DFT results

platinum titanium oxide (PtTiO₃) (P1̄) by r²SCAN+U -> ΔE_f -2.00 eV atom⁻¹
Pm₃CO₂ (C2/c) by linear response in r²SCAN -> total EPC strength 0.38
potassium vanadium oxide (K₃V₃O₈) (P3̄m1) by the spin-polarised Bethe-Salpeter equation (on G0W0's levels from HSE06) -> lowest d–d excitation energy from the Bethe–Salpeter equation 0.37 eV
spinel CoCr2O4 (Fd-3m), temperature: 300 by Boltzmann equation in the hybrid HSE06 (remark: without scattering by spins) -> orientationally averaged κ_ph at T = 300 K from the BTE with HSE06 force constants 54.60 W/(m K), LTC in the most thermally resistive direction at 300 K from the phonon Boltzmann equation at the HSE06 level 54.60 W/(m K), κ_ph anisotropy ratio (max/min, 300 K, HSE06-BTE) 1.00
barium lead hafnium oxide (BaPbHf₂O₆) (Imm2) by DFT-HSE06 -> ΔE_f -3.01 eV atom⁻¹
CdGeAsP (I2₁2₁2₁) by DFT-r2SCAN -> a-axis lattice thermal conductivity at 300 K (r2SCAN, phonon BTE) 8.45 W/(m K), lattice thermal conductivity along the b axis at 300 K (BTE, r2SCAN) 8.60 W/(m K), lattice thermal conductivity κ_L in the c direction at 300 K from the phonon BTE with the r2SCAN functional 7.85 W/(m K), Λ at κ_cum/κ_L = 0.5 (r2SCAN phonon BTE, 300 K) 256.5 nm, directionally averaged lattice thermal conductivity κ_l at 300 K for a monoisotopic composition (Peierls–Boltzmann equation, r2SCAN) 8.45 W/(m K), relative weight of four-phonon processes in the scattering of heat-conducting phonons at 300 K (r2SCAN Boltzmann transport) 11.9 %
thallium vanadium oxide (TlV₃O₈) (P2₁/m) by DFT-r2SCAN -> cell volume per atom 13.7 Å^3/atom [observed: volume = 13.55 Å³/atom (diffraction)]
TlUO₂(HSeO₃)(SeO₃) (P2₁/c) by r²SCAN's bands fitted to HSE06's (with spin-orbit coupling) -> input bandgap (HSE06+SOC) 3.63 eV
ScAsTe (P4/nmm), temperature: 300 by Boltzmann equation in the hybrid HSE06 -> HSE06 average phonon linewidth-to-frequency ratio at 300 K 2.2 %, relative coherence contribution to the lattice thermal conductivity at 300 K (BTE, HSE06) 4.53 %
magnesium gallium lead arsenide (MgGa₂PbAs₄) (I4̄2m) by Boltzmann equation in r²SCAN+rVV10 -> r2SCAN BTE coherent share of κ_lat at 300 K 0.98 %, ratio of maximum to minimum directional lattice thermal conductivity at 300 K from the Boltzmann transport equation with the r2SCAN functional 1.15, worst-direction phonon thermal conductivity k_ph at 300 K (Boltzmann transport, r2SCAN) 9.25 W/(m K), average phonon linewidth-to-frequency ratio at 300 K from the Boltzmann transport equation with r2SCAN 0.77 %, average lattice thermal conductivity at 300 K (r2SCAN+rVV10) 10.2 W/(m K)
scandium germanide (Sc₁₁Ge₁₀) (I4/mmm) by DFT-r2SCAN -> ΔE_f -0.89 eV atom⁻¹
titanium gallium nitride (Ti₂GaN) (P6₃/mmc) by DFT-PBEsol -> cell volume per atom 12.7 Å^3/atom
Ca4Bi2O9 (P-3c1) by DFT-HSE06 -> calculated bandgap energy 3.18 eV
AgInSeS (I212121) by r²SCAN+rVV10 with the gap of HSE06, with independent particles -> max. principal RI (λ = 1550 nm) 2.67
tantalum gallium silicide (Ta₄GaSi) (I422), (312) slab by DFT-r2SCAN -> specific surface energy 2.72 J/m2
potassium silver selenide (KAgSe) (P4/nmm) by r²SCAN+rVV10 -> density 4.93 g/cm³, E_hull (compound itself excluded from the hull) 8 meV per atom, cohesive energy E_c 3.06 eV atom⁻¹ [observed: density = 4.84 g/cm³ (PbFCl type, X-ray density, X-ray diffraction)]
CuZn2GaTe4 (I-42m) by r²SCAN+rVV10 -> frequency of the lowest-lying optic mode at the zone centre 56 cm-1, top of the phonon spectrum at Γ with the LO–TO correction applied 216 cm-1, Pekar factor 1/ε_∞ − 1/ε_0 0.0197
wurtzite CdS (P63mc) by Boltzmann equation in r²SCAN -> r2SCAN BTE coherent share of κ_lat at 300 K 0.30 %, ratio of maximum to minimum directional lattice thermal conductivity at 300 K from the Boltzmann transport equation with the r2SCAN functional 1.11, worst-direction phonon thermal conductivity k_ph at 300 K (Boltzmann transport, r2SCAN) 12.73 W/(m K), mean relative phonon linewidth at 300 K (r2SCAN) 0.8 %, average lattice thermal conductivity at 300 K from the Boltzmann transport equation with r2SCAN 13.18 W/(m K) [observed: thermal conductivity = 0.16 W/(cm K) (283 K)]
intermetallic PrRhIn₄ (Cmcm) by r²SCAN+rVV10 (remark: 4f moments left out) -> magnetic moment 0.00 μB per atom
Ca2NiRhSn2 (Pmc21) by the Boltzmann equation for a metal (r²SCAN, scaled by Ziman's formula, with PBEsol's spin-orbit correction) -> Ziman resistivity ρ_e-ph at T = 77 K (r²SCAN plus SOC correction, if any) 9.23 μΩ·cm
calcium yttrium telluride (CaY₂Te₄) (P2/m) by a fit to the RPA's screening (on r²SCAN's bands) -> range-separation parameter of the model dielectric function 1.17 Å⁻¹
scandium aluminum nitride (Sc₃AlN₂) (P6₃/mmc), element: Al by r²SCAN, harmonic -> single-axis r.m.s. atomic displacement √⟨u²⟩ of Al at T = 298 K (r2SCAN meta-GGA) 0.115 Å
zircon-type scandium vanadate by r²SCANh -> ΔE_f -3.16 eV atom⁻¹
MgCN₂ (magnesium cyanamide) (R3̄m) by r²SCAN+rVV10 -> cell volume per atom 10.7 Å^3/atom